Computed values

According to HSE06, Pb3Au2 (P63/mmc) (+1% isotropic strain within the (0001) plane) has a density of states within about 0.2 eV of the Fermi energy of 0.455 states/eV per atom, an energy relative to the unstrained structure of 0.701 meV atom⁻¹ and a direction-averaged in-plane stress σip (positive for tension) of 0.307 GPa.
At the vdW-DF2 level, In2Pd2Cu (P-3m1) shows a calculated electronic band gap of 0.0 eV.
According to PBEsol, AlIrO4 (I41md) (+1% uniaxial deformation along [110]) has a density of states within about 0.4 eV of the Fermi energy of 0.341 states/eV per atom, an energy relative to the unstrained structure of 0.443 meV atom⁻¹ and a uniaxial stress σ (positive in tension) of 1.603 GPa.
According to HSE06, ScCsS2 (P63/mmc) (pressurized to 1.5 GPa) has a lattice parameter a of 3.839 angstrom, a lattice constant c of 15.71 angstrom, a ρ_calc of 4.008 g/cm^3, an avg. NN distance rNN of 2.802 angstrom, a minimum first-shell distance around Cs of 3.378 angstrom and a d_max from Cs to its first coordination shell of 3.378 angstrom.
According to PBEsol, RuHfTa6 (Fmmm) has an atomic volume of 17 A^3/atom.
At the PBEsol level, Al6MoNb (P4/mmm) (-4.5% uniaxial deformation along [001]) shows a density of states within about 0.2 eV of the Fermi energy of 0.488 states/eV per atom, an energy relative to the unstrained structure of 24.90 meV atom⁻¹ and a uniaxial stress σ (positive in tension) of -11.84 GPa.
At the r2SCAN level, AgCuZn4 (C2/m) (-1.5% biaxial strain in the (100) plane) shows a lattice parameter a of 9.136 angstrom, a b lattice parameter of 3.358 angstrom, a lattice constant c of 5.702 angstrom, a ρ_calc of 8.648 g/cm^3, an avg. NN distance rNN of 2.601 angstrom and a minimum first-shell distance around Zn of 2.578 angstrom.
At the HSE06 level, In2F3 (C2/m) (+0.75% isotropic strain within the (001) plane) shows a lattice parameter a of 15.80 angstrom, a b lattice parameter of 4.345 angstrom, a lattice constant c of 5.959 angstrom, a ρ_calc of 5.051 g/cm^3, an avg. NN distance rNN of 2.224 angstrom and a minimum first-shell distance around F of 2.153 angstrom.
At the r2SCAN level, AlFeGe (I4mm) shows a lattice parameter a of 3.151 angstrom, a lattice constant c of 7.827 angstrom, a ρ_calc of 6.642 g/cm^3 and an avg. NN distance rNN of 2.509 angstrom.
According to PET-OMat-S (machine-learned potential), IrTiGe (P-6m2) has an atomic volume of 15 A^3/atom.
According to PBEsol, ZnNi2Sc2 (Immm) (pressurized to 6 GPa) has a density of states within about 0.2 eV of the Fermi energy of 0.608 states/eV per atom.
At the rev-vdW-DF2 level, Sn2HfS2Te2Se2 (C2/m) shows an average of the 6 shortest interatomic distances from the Hf site of 2.758 angstrom.
At the RS-DDH level, MgF2 (Cmce) shows a calculated electronic band gap of 12.7 eV. In the lab, MgF2 (P42/mnm) shows a band gap of 12.4 eV (reflectance).
According to HSE06, rhombohedral calcium monouranate has a calculated minimum direct band gap of 4.190 eV.
According to PBEsol, AuPd3Ti4 (Pm) has a magnetic moment per atom of 0.1 Bohr magnetons per atom.
At the PBEsol level, CdRb2GeO4 (I-4) shows a bulk modulus B0 of 52 GPa.
At the PBEsol level, Zr2Ir2SnAl (P-6m2) (on the lattice of Zr2Ir2GaAl) (remark: doubtful: it relaxed to a cell whose proportions differ from the given one's by over 8%) shows a calculated electronic band gap of 0.0 eV.
At the AM05 level, dimanganese boride (Mn2B) (I4/mcm) (-1.5% uniaxial deformation along [100]) shows a density of states within about 0.2 eV of the Fermi energy of 0.816 states/eV per atom.
At the PET-OMat-S (machine-learned potential) level, MnFeSe3 (P21/m) (remark: without LO-TO splitting) shows an ω_max(Γ) of 247 1/cm.
At the r2SCAN level, In5AlP4Sb2 (Cm) shows a lattice parameter a of 22.26 angstrom, a b lattice parameter of 4.285 angstrom, a lattice constant c of 7.404 angstrom, a ρ_calc of 4.827 g/cm^3, an avg. NN distance rNN of 2.546 angstrom and an angle between the a and c axes of the conventional cell of 109.3 deg.
At the r2SCAN level, Mg3Cu2Zn (Cmmm) shows a ρ_calc of 4.656 g/cm^3, an avg. NN distance rNN of 2.708 angstrom, a lattice parameter a of 4.498 angstrom, a b lattice parameter of 13.47 angstrom, a lattice constant c of 3.125 angstrom and an average of the 14 shortest interatomic distances from the Cu site of 2.914 angstrom.
At the vdW-DF3-opt2 level, ZnSc2 (I4/mmm) shows a calculated electronic band gap of 0.0 eV.
According to WC, Au2Lu (P6/mmm) (+3.6% uniaxial deformation along [0001]) has a density of states within about 0.2 eV of the Fermi energy of 0.589 states/eV per atom, an average Fermi velocity of 6.044 10⁵ m/s and a uniaxial stress σ (positive in tension) of 3.576 GPa.
According to r2SCAN, B19 MoRh (Pmma) has an atomic volume of 15 A^3/atom.